Compound, Symmetry, System, Theory, Remark, Result, measured
Zn2SSe, "P-4m2, no. 115", +1% biaxial strain in the (001) plane, DFT-PBE, -, length of lattice vector a 3.994 angstrom; cell length c 5.524 angstrom; mass per unit volume 4.557 g/cm3; average nearest-neighbour interatomic distance 2.408 angstrom; shortest Se nearest-neighbour distance 2.471 angstrom; longest center-to-vertex distance in the Se coordination polyhedron 2.471 angstrom, -
stannite Ag2ZnSnTe4, -, -4.5% uniaxial strain along [001], DFT-PBEsol, -, length of lattice vector a 6.355 angstrom; cell length c 12.19 angstrom; mass per unit volume 6.138 g/cm3; average nearest-neighbour interatomic distance 2.685 angstrom; shortest Ag nearest-neighbour distance 2.704 angstrom; longest center-to-vertex distance in the Ag coordination polyhedron 2.704 angstrom, -
HBr, "I4mm, no. 107", -, r2SCAN+D3(BJ), doubtful, length of lattice vector a 4.127 angstrom, -
CoPt2RuSi4, "Pm, no. 6", at 1.5 GPa, DFT (r2SCAN), -, length of lattice vector a 5.420 angstrom; unit cell dimension b 3.305 angstrom; cell length c 6.118 angstrom; mass per unit volume 10.04 g/cm3; average nearest-neighbour interatomic distance 2.344 angstrom; shortest Si nearest-neighbour distance 2.287 angstrom, -
2H-SnS2, "P-3m1, no. 164", -0.5% uniaxial strain along [1-100], PBE+D3(BJ), -, length of lattice vector a 3.655 angstrom; cell length c 5.809 angstrom; mass per unit volume 4.504 g/cm3; average nearest-neighbour interatomic distance 2.576 angstrom; shortest Sn nearest-neighbour distance 2.576 angstrom; longest center-to-vertex distance in the Sn coordination polyhedron 2.583 angstrom, "unstrained SnS2 (CdI2 type, P-3m1): a = 3.644 Å (single crystal); unstrained SnS2 (berndtite (beta), P-3m1): density 4.46 g/cm³"
CdZnO2, "R3m, no. 160", +0.5% biaxial strain in the (11-20) plane, DFT-PBE, -, length of lattice vector a 3.436 angstrom; cell length c 17.31 angstrom; mass per unit volume 5.936 g/cm3; average nearest-neighbour interatomic distance 2.052 angstrom; shortest Cd nearest-neighbour distance 2.195 angstrom; longest center-to-vertex distance in the Cd coordination polyhedron 2.232 angstrom, -
Cr2Ni6P3, Pmmn, -, DFT-PBE, -, length of lattice vector a 3.504 angstrom; unit cell dimension b 12.58 angstrom; cell length c 5.619 angstrom, -
K2InNiP2, "Cmce, no. 64", -, DFT-PBE, -, length of lattice vector a 11.98 angstrom; unit cell dimension b 16.89 angstrom; cell length c 5.744 angstrom, -
SnSi3, "Fmm2, no. 42", +1.5% biaxial strain in the (010) plane, DFT-PBEsol, -, length of lattice vector a 4.082 angstrom; unit cell dimension b 9.478 angstrom; cell length c 10.31 angstrom; mass per unit volume 3.379 g/cm3; average nearest-neighbour interatomic distance 2.427 angstrom; shortest Sn nearest-neighbour distance 2.570 angstrom, -
CaC2-type BaO2, -, -, DFT (r2SCAN), -, length of lattice vector a 3.809 angstrom; cell length c 6.858 angstrom; mass per unit volume 5.651 g/cm3; average nearest-neighbour interatomic distance 1.889 angstrom; minimum Ba–neighbor distance d_min 2.683 angstrom, "a = 3.78 Å (diffraction), density 5.43 g/cm³ (tetragonal)"
TiO2, P6222, -, DFT-PBE, -, length of lattice vector a 5.756 angstrom; cell length c 6.324 angstrom; mass per unit volume 2.192 g/cm3; average nearest-neighbour interatomic distance 1.822 angstrom; shortest O nearest-neighbour distance 1.822 angstrom; longest center-to-vertex distance in the O coordination polyhedron 1.822 angstrom, "TiO2 (rutile, P42/mnm): density 4.25 g/cm³ (synthetic)"
PbAl2S4, "Cccm, no. 66", -2% biaxial strain in the (001) plane, DFT-PBEsol, -, length of lattice vector a 5.798 angstrom; unit cell dimension b 10.08 angstrom; cell length c 10.51 angstrom; mass per unit volume 4.210 g/cm3; average nearest-neighbour interatomic distance 2.354 angstrom; shortest Al nearest-neighbour distance 2.229 angstrom, unstrained PbAl2S4 (tetragonal): density 4.05 g/cm³ (X-ray density)
Co3NiSi8, Cmmm, -, DFT-PBEsol, -, length of lattice vector a 7.539 angstrom; unit cell dimension b 10.64 angstrom; cell length c 3.758 angstrom; mass per unit volume 5.068 g/cm3; average nearest-neighbour interatomic distance 2.294 angstrom, -
Sn2WMoS8, "Pmm2, no. 25", -, PBE+D3(BJ), -, length of lattice vector a 3.369 angstrom; unit cell dimension b 10.65 angstrom; cell length c 6.540 angstrom; mass per unit volume 5.478 g/cm3; average nearest-neighbour interatomic distance 2.436 angstrom; shortest Mo nearest-neighbour distance 2.358 angstrom, -
SnWO5, "Pm, no. 6", at 5 GPa, DFT-PBE, -, length of lattice vector a 3.760 angstrom; unit cell dimension b 3.753 angstrom; cell length c 6.595 angstrom; mass per unit volume 6.852 g/cm3; average nearest-neighbour interatomic distance 1.895 angstrom; shortest O nearest-neighbour distance 1.795 angstrom, -
Ga4PAs2Sb, "Amm2, no. 38", -1% uniaxial strain along [010], DFT-PBE, -, length of lattice vector a 4.108 angstrom; unit cell dimension b 8.146 angstrom; cell length c 11.67 angstrom; mass per unit volume 4.945 g/cm3; average nearest-neighbour interatomic distance 2.458 angstrom; shortest Sb nearest-neighbour distance 2.589 angstrom, -